Task: estimate the r2SCAN result for MnCoC (space group P21/c).
Answer: mean atomic volume 10 A^3/atom

When BaO2 (I4/mmm) is measured, the volume is 16.33 Å³/atom (diffraction).
Task: estimate the r2SCAN result for barium peroxide (space group P21/c).
Answer: mean atomic volume 18 A^3/atom

Q: What does r²SCAN+rVV10 give for Ag1 K2 Pu2 S6 (space group C2/m)?
A: The mean atomic volume is 27 A^3/atom.

Task: estimate the r²SCAN+rVV10 result for Au1 Ca1 Sc1 Te3 (space group P21/m).
Answer: mean atomic volume 27 A^3/atom

As measured, Cu3(PO4)2 (P-1) has a volume of 10.82 Å³/atom (diffraction).
Task: estimate the r2SCAN result for copper(II) phosphate (space group P21/c).
Answer: mean atomic volume 11 A^3/atom

Q: What does r²SCAN+rVV10 give for F6 Ge1 Zr1 (space group P2/c)?
A: The mean atomic volume is 13 A^3/atom.

Task: estimate the r2SCAN result for Cu8Sn (space group I4/mmm).
Answer: mean atomic volume 13 A^3/atom

Task: estimate the r²SCAN+U result for O12 Pu3 Sr1 Tl2 (space group P-1).
Answer: mean atomic volume 17 A^3/atom

Task: estimate the r²SCAN+rVV10 result for C24H32N2NiO10 (space group P-1).
Answer: mean atomic volume 9 A^3/atom

Q: What does r²SCAN+rVV10 give for K1 Nb1 S4 Tl2 (space group Pmn21)?
A: The mean atomic volume is 31 A^3/atom.

Task: estimate the r2SCAN result for Ag1 Ga1 Y1 (space group P-62m).
Answer: mean atomic volume 21 A^3/atom

Task: estimate the r2SCAN result for Cs1 Mg4 Pb2 (space group R-3m).
Answer: mean atomic volume 32 A^3/atom

Task: estimate the r²SCAN+rVV10 result for K3 Te4 Tl1 (space group Immm).
Answer: mean atomic volume 42 A^3/atom

Task: estimate the r2SCAN result for NiRh2Te4 (space group C2/m).
Answer: mean atomic volume 22 A^3/atom

Q: What does r2SCAN give for LaNiRhGa (space group R3m)?
A: The mean atomic volume is 19 A^3/atom.

Q: What does r2SCAN give for Au3 Na2 P2 Rb1 (space group R-3m)?
A: The mean atomic volume is 24 A^3/atom.

Task: estimate the r2SCAN result for CoRhPd (space group Cmcm).
Answer: mean atomic volume 13 A^3/atom

Q: What does r2SCAN give for Ca1 H6 Ni2 (space group P6/mmm)?
A: The mean atomic volume is 8 A^3/atom.

Q: What does r²SCAN+U give for Ba1 F8 Mo2 (space group Immm)?
A: The mean atomic volume is 15 A^3/atom.

Task: estimate the r²SCAN+U+rVV10 result for Br6 Mn1 Pu1 Rb1 (space group P-31c).
Answer: mean atomic volume 36 A^3/atom

Task: estimate the r2SCAN result for K4NpPu3O8 (space group R-3m).
Answer: mean atomic volume 17 A^3/atom

Task: estimate the r2SCAN result for BaCe2FeS5 (space group I4/mcm).
Answer: mean atomic volume 24 A^3/atom

Q: What does r²SCAN+rVV10 give for C9H14N3O10S3Sm (space group P-1)?
A: The mean atomic volume is 10 A^3/atom.

Q: What does r2SCAN give for Ac1 Cs2 O6 Pu1 (space group Fm-3m)?
A: The mean atomic volume is 19 A^3/atom.